Computed values

Task: estimate the MACE-MPA-0 (machine-learned potential) result for Mo3V5 in P4/mmm (remark: without LO-TO splitting).
Answer: ω_max(Γ) 296 1/cm

Task: estimate the MACE-MPA-0 (machine-learned potential) result for ordered Mg0.5Zn0.5S0.75Te0.25 in P3m1 (remark: without LO-TO splitting).
Answer: ω_max(Γ) 352 1/cm

Q: What does DFT (PBEsol) give for LiMgP in P63mc (remark: without LO-TO splitting)?
A: The ω_max(Γ) is 361 1/cm.

Q: What does DFT (r2SCAN) give for magnesium tin nitride (MgSnN2) in I-42d (remark: without LO-TO splitting)?
A: The ω_max(Γ) is 657 1/cm.

Q: What does GFN1-xTB (tight binding) give for cubic gallium monoarsenide (remark: without LO-TO splitting)?
A: The ω_max(Γ) is 213 1/cm.
As measured, it has a highest zone-centre phonon of 269.1 cm⁻¹ (polycrystal, 295 K, micro-Raman).

Q: What does DFT (r2SCAN) give for barium aluminum oxide (BaAl2O4) in P6322 (ε_[1-100] = +1.5%, uniaxial) (remark: without LO-TO splitting)?
A: The ω_max(Γ) is 974 1/cm.

Task: estimate the PET-OMAD-S (machine-learned potential) result for zinc-blende gallium mononitride in F-43m (remark: without LO-TO splitting).
Answer: ω_max(Γ) 530 1/cm
Experiment gives it a highest zone-centre phonon of 552 cm⁻¹.

Task: estimate the DFT (PBEsol) result for ZnRuTi2 in P4/mmm (ε_[001] = +2%, uniaxial) (remark: without LO-TO splitting).
Answer: ω_max(Γ) 303 1/cm

Task: estimate the DFT (PBEsol) result for GaPtCa2O6 in R-3 (at a pressure of 12 GPa) (remark: without LO-TO splitting).
Answer: ω_max(Γ) 793 1/cm

Task: estimate the DFT (LDA) result for c-boron nitride (strained +2.25% in shear between [110] and [001]) (remark: without LO-TO splitting).
Answer: ω_max(Γ) 1107 1/cm
Experimentally, unstrained BN (zinc blende (cubic), F-43m) has a highest zone-centre phonon of 1056 cm⁻¹ (Raman scattering).

Task: estimate the DFT (r2SCAN) result for AlIn2AsSb2 in I-4m2 (+4.5% equibiaxial strain in (001)) (remark: without LO-TO splitting).
Answer: ω_max(Γ) 299 1/cm

Q: What does hybrid DFT (HSE06) give for ordered Zr0.5Ti0.5GeO4 in Immm (at a pressure of 5 GPa) (remark: without LO-TO splitting)?
A: The ω_max(Γ) is 869 1/cm.

Q: What does HSE03 give for trinickel silicide (Ni3Si) in Pm-3m (remark: without LO-TO splitting)?
A: The ω_max(Γ) is 332 1/cm.

Task: estimate the DFT (PBEsol) result for SnPt4 in I4/m (remark: without LO-TO splitting).
Answer: ω_max(Γ) 158 1/cm

Q: What does SevenNet-0 (machine-learned potential) give for Pt2NbCd in P4/mmm (remark: without LO-TO splitting)?
A: The ω_max(Γ) is 143 1/cm.

Q: What does hybrid DFT (HSE06) give for InMoHf2 in P4/mmm (at a pressure of 2 GPa) (remark: without LO-TO splitting)?
A: The ω_max(Γ) is 210 1/cm.